rhombohedral Sr3Cd2As2Se2 (R-3m), (0001) facet | DFT-r2SCAN | surface energy: 0.51 J/m²
triclinic Bi2O3 (P-1) | DFT-HSE06 | calculated least direct gap: 2.96 eV [expt.: Bi2O3 (β, tetragonal, P-421c): band gap = 2.58 eV]
SrMg9Pd3 (C2/m) | DFT-r2SCAN | net moment: 0.00 μB per atom
tetragonal ScHfN2 (P4/mmm), (001) facet | DFT-PBEsol | surface energy: 1.62 J/m²
rhombohedral TlSbS2 (R-3) | DFT-r2SCAN | volume: 28.9 Å³ per atom [expt.: TlSbS2 (P-1): volume = 26.66 Å³/atom (diffraction)]
LiSc6RhBr12 (R-3) | DFT-r2SCAN | calculated least direct gap: 0.23 eV
α-SnS | HSE06 with spin-orbit coupling | excess of the least direct gap over the band gap by HSE06 with spin-orbit coupling: 0.30 eV | narrowing of HSE06's band gap by spin-orbit coupling: 0.02 eV
hexagonal Ba3Sr3Bi2N2 (P6_3/mmc) | HSE06 with spin-orbit coupling | excess of the least direct gap over the band gap by HSE06 with spin-orbit coupling: 0.00 eV | narrowing of HSE06's band gap by spin-orbit coupling: 0.36 eV
Si3O3N2 (Ima2) | DFT-HSE06 | calculated band gap: 6.55 eV
tetragonal Ca3PbO4 (I4/mmm) | DFT-HSE06 | calculated least direct gap: 2.50 eV | calculated band gap with spin-orbit coupling: 1.48 eV | density: 5.45 g/cm³ | energy above competing phases: 99 meV/atom
rhombohedral KLiTlMgSbSe4 (R3m) | r2SCAN+rVV10 | shear modulus: 21 GPa | Young's modulus: 53 GPa
cubic Rh2ZnTe (Fm-3m), (110) facet | RPBE | adsorption energy of H by RPBE: -0.15 eV
VReSi4 (C2/m) | DFT-r2SCAN | shear modulus: 194 GPa | Young's modulus: 452 GPa
tetragonal Ba2IrO4 (I4/mmm) | DFT-r2SCAN | energy of formation: -2.13 eV per atom
trigonal BaSr2Mg2Cu2P4 (P-3) | DFT-HSE06 | energy of formation: -0.98 eV per atom
monoclinic Mo2P (P2_1/m), (10-1) facet | DFT-r2SCAN | surface energy: 2.41 J/m²